Compound  Space group  System  Method  Remark  Result  measured
ordered Ge₀.₂₅Si₀.₇₅  P3m1, No. 156  (101̄0) in-plane biaxial strain of +1%  GW (G0W0 from PBE)  -  calculated E_g 0.76 eV  -
ordered WReSe₀.₅Te₃.₅  Pm, No. 6  -  rev-vdW-DF2  -  density of states within about 0.4 eV of the Fermi energy 0.407 states/eV per atom  -
ordered Hf₀.₅Ti₀.₅O₂  I4₁md, No. 109  (001) in-plane biaxial strain of +1.5%  GW (G0W0 from PBE)  -  calculated E_g 3.89 eV  Hf0.5Ti0.5O2 (orthorhombic, Pbcn): optical gap = 3.42 eV (film, as deposited, indirect allowed transition, XPS Hf:Ti 0.48:0.52, optical absorption)
delafossite AgTaN2  R-3m  -0.5% biaxial strain in the (11-20) plane  PBEsol  -  harmonic average of the effective mass of holes over crystal directions 0.323 m_e  -
SnCaHf₂O₆  Amm2, No. 38  -  r²SCAN  -  formation energy per atom -3.19 eV per atom  -
GeSi₅C₅Sn  P3, No. 143  -  PBE  -  formation energy per atom 0.10 eV per atom  -
Zr₃Ta₃Sb₄  Amm2, No. 38  -  PBEsol  doubtful  density of states within about 0.2 eV of the Fermi energy 0.774 states/eV per atom  -
MgTeO4  Cmcm  -  MACE-MPA-0 (machine-learned potential)  -  G_VRH 33.93 GPa; polycrystalline Young's modulus (Hill) 83.88 GPa; ν_VRH 0.236; speed of sound (longitudinal, polycrystalline) 4.755 km/s; polycrystalline transverse sound velocity 2.795 km/s; Debye temperature (elastic) 384.9 K  -
Y₂CdSe₄  Fd3̄m, No. 227  at p = 1.5 GPa  RPBE  -  harmonic average of the effective mass of holes over crystal directions 0.356 m_e  -
titanium carbide  P6₃mc, No. 186  -  PET-MAD-S 1.6 (machine-learned potential)  -  atomic volume 12.1 Å3/atom  TiC (Fm-3m): volume = 10.13 Å³/atom (diffraction)
tellurium  C2/m, No. 12  -  PBE  doubtful: the k-mesh, or the interpolation on it, may be too coarse  density of states within about 0.2 eV of the Fermi energy 0.438 states/eV per atom; mean Fermi velocity ⟨v_F⟩ 7.267 10⁵ m/s  -
LiLa2FeO6  R-3  -  r²SCAN  -  magnetic moment 0.30 Bohr magnetons per atom  -
SnSi4C5  P3m1  -2.4% biaxial strain in the (0001) plane  GW (G0W0 from PBE)  -  calculated E_g^dir 2.902 eV  -
ScGe₂SbTe₅  P3m1, No. 156  -  LDA  doubtful: it includes the strain energy of another functional's geometry  formation energy per atom -0.35 eV per atom  -
Bi2FeAlO6  R3  -  AM05  -  magnetic moment 0.50 Bohr magnetons per atom  -
RbNaSe  F-43m  -  SevenNet-l3i5 (machine-learned potential)  -  elastic stiffness c11 31.27 GPa; elastic stiffness c12 12.12 GPa; elastic stiffness c44 -2.56 GPa  -
ordered CuAl₀.₅Ga₀.₅O₂  P312, No. 149  -  PBEsol  doubtful  harmonic average of the effective mass of holes over crystal directions 3.930 m_e  -
RhPtCu6  P-6m2  -  PBE  doubtful: it includes the strain energy of another functional's geometry  formation energy per atom 0.00 eV per atom  -
HfTiOs2As2  Amm2  +1% biaxial strain in the (100) plane  PET-OMat-S (machine-learned potential)  -  atomic volume 16.0 Å3/atom  -
beta-Fe₂PO₅  I4₁/amd, No. 141  +0.8% uniaxial deformation along [001]  r²SCAN  -  magnetic moment 0.00 Bohr magnetons per atom  -
Co₄Al₃Fe  P4/mmm, No. 123  (100) in-plane biaxial strain of +2%  MACE-MPA-0 (machine-learned potential)  -  strain energy per atom 8.359 meV atom⁻¹; mean in-plane normal stress in the tension-positive convention 5.658 GPa  -
zinc blende niobium nitride  F4̄3m, No. 216  -  PBEsol  doubtful: it includes the strain energy of another functional's geometry  ΔE relative to the B1 phase 328.7 meV atom⁻¹  -
La₃V₃Tl₂C₂  P4̄m2, No. 115  -  PBE  doubtful  largest local spin magnetic moment μ_spin 2.187 μ_B  -
rock salt calcium selenide  Fm3̄m, No. 225  -  GW (G0W0 from PBE)  -  calculated E_g^dir 4.417 eV  smallest direct gap = 4.9 eV